First-principles data

At the SevenNet-0+D3(BJ) (machine-learned potential) level, Ag₄Au₂TaNbS₈ (P4̄m2, No. 115) (under biaxial strain of -2% in the (001) plane) shows a strain energy E_s of 3.092 meV per atom and a mean in-plane stress σ_∥ (positive = tensile) of -0.965 GPa.
At the PBEsol level, Hf₃SiC (Cmcm, No. 63) shows a cell volume per atom of 16 Å3/atom.
At the GFN1-xTB (tight binding) level, SnSi₃ (Imm2, No. 44) shows a cell volume per atom of 24 Å3/atom.
According to PBEsol, Sr₄H₅F₃ (P4̄3m, No. 215) has a cell volume per atom of 16 Å3/atom.
According to r²SCAN, Fe₂InPb (Imm2, No. 44) has a cell volume per atom of 19 Å3/atom.
At the HSE06 level, ScGa₂AlN₄ (P3m1, No. 156) (-4.5% (0001) biaxial strain, out-of-plane dimension fixed) shows a calculated bandgap energy of 3.8 eV.
At the LDA level, Mo₂RuCu (Fm3̄m, No. 225) shows a lowest zone-centre optic mode frequency (negative when imaginary) of -122.0 cm⁻¹.
According to PET-OMAD-S (machine-learned potential), MgO (P4₂/mnm, No. 136) has a cell volume per atom of 12 Å3/atom. In the lab, MgO (Fm-3m) shows a volume of 9.34 Å³/atom (diffraction).
At the PET-OMAD-S (machine-learned potential) level, Sc₂CuAgSn₂S₆ (Cm, No. 8) (-1% [100] uniaxial strain) shows a strain energy E_s of 0.292 meV per atom and a σ (uniaxial, tension positive) of -0.455 GPa.
According to r²SCAN, CsK3H4 (I4/mmm) has a calculated smallest valence-to-conduction band gap at the same k-point of 2.945 eV.
At the PBEsol level, Na₂ThBr₂I₄ (C2/m, No. 12) shows a static relative permittivity of 7.
At the PET-OMAD-S (machine-learned potential) level, NbAg4 (I4/m) shows a cell volume per atom of 17 Å3/atom.
At the PET-OMAD-S+D3(BJ) (machine-learned potential) level, Zr3SeS5 (R3) (-1% biaxial strain in the (0001) plane) shows a lowest zone-centre optic mode frequency (negative when imaginary) of 78.75 cm⁻¹.
At the HSE06 level, GaAl₅As₆ (C222, No. 21) shows a calculated bandgap energy of 2.1 eV.
At the PBEsol+SOC level, Mg₃Y₂Mn (P4/mmm, No. 123) shows a total magnetic moment per atom of 0.6 μB/atom.
At the PET-OMAD-S (machine-learned potential) level, InGa4As4Sb (R3m) shows a cell volume per atom of 25 Å3/atom.
At the HSE12 level, half-Heusler ScPdSb (+1.5% (001) biaxial strain, out-of-plane dimension fixed) shows a calculated smallest valence-to-conduction band gap at the same k-point of 1.464 eV.
According to rVV10, Ti₃Se₂S₄ (C2/m, No. 12) (under an applied pressure of 4 GPa) has a lowest zone-centre optic mode frequency (negative when imaginary) of 115.5 cm⁻¹.
According to PBEsol, chalcopyrite ZnGeP₂ (under biaxial strain of -0.5% in the (001) plane) has a calculated bandgap energy of 1.1 eV. When unstrained ZnGeP2 (chalcopyrite, I-42d) is measured, the band gap is 2.2 eV (298 K).
According to HSE06, TiMo (Amm2, No. 38) has a calculated bandgap energy of 0.0 eV.
At the HSE06 level, HfO₂ (P4₂/nmc, No. 137) shows a calculated bandgap energy of 6.4 eV. Experiment gives HfO2 (monoclinic, P21/c) a band gap of 5.8 eV.
According to HSE06, B19 CdAu (using the ZrAu cell parameters) has a calculated bandgap energy of 0.0 eV.
According to PET-OMat-S (machine-learned potential), WFe₄ (I4/mmm, No. 139) has a bulk modulus of 191 GPa.
According to HSE06, Sr₄CoAu (P4/mmm, No. 123) has a DOS near E_F (about ±0.2 eV) of 0.796 states/eV per atom, a spin polarization near the Fermi level of -9.68 %, an isotropic shear modulus μ (Hill approximation) of 5.68 GPa, a Young's modulus E in the Hill approximation of 15.59 GPa, a C11 of 28.18 GPa and a C12 of 24.03 GPa.